| Formula | Space group | Case | Functional | Remark | Result | experiment |
|---|---|---|---|---|---|---|
| tetragonal UMn2Si2 (uranium manganese silicide) | No. 139 | - | DFT (r2SCAN) | - | maximum local moment m_max 3.13 Bohr magnetons; magnetization 0.00 T; spin polarization ratio at the Fermi energy (absolute value) 0.00 %; energy by which FM order is favored over the best competing order -90 meV per magnetic atom | - |
| tetragonal In2SnTe (indium tin telluride) | No. 122 | platinum-on-indium substitution | r2SCAN+rVV10, against HSE06's band edges | - | defect acceptor level above the valence band edge 0.25 eV; deepest defect level measured from the nearest band edge 0.09 eV | - |
| calcite-type AlBO3 | - | - | G0W0 from r2SCAN | - | offset of the lowest direct bandgap above the fundamental bandgap in one-shot GW before excitonic corrections 0.13 eV | - |
| monoclinic Ag2GeHgSTe3 | No. 8 | (010) slab | the study of adsorption in HSE06+D4 (starting from r2SCAN+rVV10's structures) | at this coverage | energy of adsorption of hydrogen from D4-corrected HSE06 0.79 eV | - |
| monoclinic C2O6Ti | No. 14 | - | r2SCAN+rVV10 | - | shear modulus of elasticity 31 GPa; elastic modulus (E) 75 GPa | - |
| FeB-type LaSi | Pnma | - | r2SCAN+rVV10 | - | shear modulus of elasticity 42 GPa; elastic modulus (E) 106 GPa | - |
| tetragonal intermetallic Zr5Hg3 | No. 140 | (321) slab | DFT (r2SCAN) | - | work function φ 3.89 eV | - |
| VCd16Sn15As24P8 | P1 | - | r2SCAN+rVV10 | - | D_calc 5.45 g/cc; energy relative to the most stable decomposition products 31 meV/atom; atomization energy per atom 2.98 eV/atom | - |
| tetragonal Ti4N5 (titanium nitride) | No. 87 | (130) slab | DFT (PBEsol) | - | E_surf 1.32 J/m² | - |
| trigonal PrIrCl (praseodymium iridium chloride) | No. 164 | - | r2SCAN+D4 | 4f moments left out | total magnetic moment per atom 0.00 μ_B/atom | - |
| CaYGa3O7 | Cmm2 | - | hybrid DFT (HSE06) | - | calculated minimum direct energy gap 4.95 eV | - |
| Gd2NCl3 | P-1 | - | DFT (r2SCAN) | - | cell volume per atom 24.0 Å^3/atom | - |
| TlInS2-III | P63/mmc | gap: HSE06, wavelength: 589, thickness: 500 | r2SCAN+rVV10 with independent particles and HSE06's gap, at long wavelengths | - | static refractive index in the independent-particle approximation 2.95; long-wavelength birefringence in the independent-particle approximation 0.290 | TlInS2 (C2/c): refractive index = 2.56 (in the basal plane, 300 K, Wemple-DiDomenico fit to the index from reflection and transmission) |
| CsTeSe3 | P21/c | - | DFT (r2SCAN) | - | shear modulus of elasticity 8 GPa; elastic modulus (E) 19 GPa | - |
| hexagonal Ba4Ta2O9 (barium tantalum oxide) | No. 176 | (10-10) slab | DFT (r2SCAN) | - | semi-local DFT ionization potential (IP) 4.14 eV; depth of the conduction band minimum below the vacuum level in semilocal DFT -0.50 eV | - |
| monoclinic ScO2 (scandium oxide) | No. 12 | - | hybrid DFT (HSE06) | - | calculated bandgap 5.31 eV | - |
| rhombohedral ordered Hg0.5Cd0.5Te0.5Se0.5 | No. 160 | - | r2SCAN+rVV10 | - | cell volume per atom 31.6 Å^3/atom | - |
| rhombohedral ClMg2N | No. 166 | (0001) slab | DFT (r2SCAN) | - | depth of the conduction band minimum below the vacuum level in semilocal DFT 2.73 eV; semi-local DFT ionization potential (IP) 5.86 eV | - |
| monoclinic Ba2Bi2O5 (barium bismuth oxide) | No. 14 | - | r2SCAN+rVV10 | - | B0 56 GPa | - |
| tellurite (O2Te) | - | (001) slab | r2SCAN+rVV10 | - | depth of the conduction band minimum below the vacuum level in semilocal DFT 3.33 eV; semi-local DFT ionization potential (IP) 5.93 eV | - |
| monoclinic BN3Ti4 | No. 12 | neutral nitrogen-site vacancy, nitrogen-rich environment | DFT (r2SCAN) | - | defect formation enthalpy ΔHf 2.91 eV | - |
| wurtzite MgSe | - | - | hybrid DFT (HSE06) | - | calculated minimum direct energy gap 3.69 eV; calculated electronic band gap Eg with SOC included 3.58 eV | MgSe (zincblende, F-43m): band gap = 4.0 eV |
| tetragonal O2TeY2 | No. 139 | (100) slab | HSE06, as a correction to r2SCAN+rVV10 | - | ionisation potential at the HSE06 level 4.03 eV; HSE06 electron affinity 2.36 eV | - |
| cubic Bi3In5Se12 (bismuth indium selenide) | No. 230 | - | r2SCAN+rVV10 | - | total magnetic moment per atom 0.00 μ_B/atom | - |